Calculated properties

Task: estimate the DFT-PBE result for μ-Nb6Fe7 in R-3m.
Answer: mean atomic volume 14.0 A^3/atom

Task: estimate the DFT-HSE06 result for O2-LiCoO2 in P63mc (-2.25% (0001) biaxial strain).
Answer: calculated band gap Eg 4.23 eV

Q: What does DFT-r2SCAN give for MnS in P63/mmc (remark: not the ground state; doubtful)?
A: The mean atomic volume is 18.0 A^3/atom.
When MnS (F-43m) is measured, the volume is 21.95 Å³/atom (diffraction).

Q: What does DFT-PBE give for KScNb2O6 in P4/mmm?
A: The lattice parameter a is 4.017 Å, the lattice constant c is 7.943 Å, the theoretical density is 4.739 g/cm³ and the average distance from each atom to its closest neighbor is 2.147 Å.